Simulation summary

compound & space group & system & theory & result & measured \\
\hline
tetragonal Ba$_2$Lu$_2$O$_5$ & No. 123 & pressurized to 20 GPa & PET-MAD-S 1.6 (machine-learned potential) & volume 14.6 Å³ per atom & - \\
rhombohedral COS & No. 160 & - & r2SCAN+rVV10 & hole mass (harmonic mean over directions) 3.402 m_e & - \\
tetragonal Na$_3$NbO$_8$ & No. 121 & - & DFT-r2SCAN & mean electron mass 2.47 electron masses & - \\
SrGeS3 & Pm-3m & - & DFT-PBEsol & volume 21.4 Å³ per atom & - \\
triclinic C$_{12}$H$_{10}$CuN$_{12}$ & No. 2 & -0.75% (001) biaxial strain & rVV10 & volume 10.4 Å³ per atom & unstrained C12H10CuN12 (P-1): volume 10.92 Å³/atom (293 K, diffraction) \\
Pt3AgCd2 & P4/mmm & on the lattice of Pt3AgZn2 & DFT-r2SCAN & reflectance at 589 nm 58.47 %; refractive index at 589 nm 2.552; extinction coefficient at 589 nm 3.458; refractive index at 193 nm 1.489; extinction coefficient at 193 nm 1.555 & - \\
monoclinic K$_2$NiPbO$_4$ & No. 10 & antiferromagnetic order between adjacent (010) planes & HISS & calculated band gap 3.20 eV & - \\
tetragonal ordered Zr$_{0.5}$Ti$_{0.5}$NiSi & No. 115 & - & DFT-r2SCAN & energy of formation -0.83 eV per atom & - \\
trigonal ordered PtS$_{0.2}$Se$_{1.6}$Te$_{0.2}$ & No. 156 & +0.75% (0001) biaxial strain & r2SCAN+D3(BJ) & strain normal to the (0001) plane -1.785 % & - \\
hexagonal CsPbCO$_3$F & No. 187 & - & DFT-PBEsol & volume 17.7 Å³ per atom & volume 18.35 Å³/atom (293 K, diffraction) \\
orthorhombic Rh$_3$CuAl$_4$ & No. 47 & - & DFT-r2SCAN & energy of formation -0.93 eV per atom & - \\
monoclinic ordered Hf$_{0.25}$Ti$_{0.75}$Se$_2$ & No. 12 & +1.5% (001) biaxial strain & DFT-r2SCAN & volume 23.2 Å³ per atom & - \\
CrCl2 & P21 & - & DFT-HSE06 & largest spin moment on one atom 3.599 μB & CrCl2 (distorted rutile, Pnnm): ordered moment 3.86 μB (for Cr) \\
hexagonal Ti$_3$C$_2$Si & No. 194 & pressurized to 6 GPa & DFT-HSE06 & volume 11.5 Å³ per atom & Ti3C2Si (P63/mmc) at ambient pressure: volume 11.96 Å³/atom (diffraction) \\
orthorhombic In$_2$O$_3$ & No. 36 & +1.5% (001) biaxial strain & r2SCAN+rVV10 & mean electron mass 0.28 electron masses & unstrained In2O3 (Ia-3): electron mass 0.3 m_e (density-of-states) \\
trigonal TiTaS$_2$Te$_2$ & No. 156 & with the lattice vectors of ZrTaS$_2$Te$_2$ & vdW-DF2 & density of states within about 0.2 eV of the Fermi level 0.948 states/eV per atom & - \\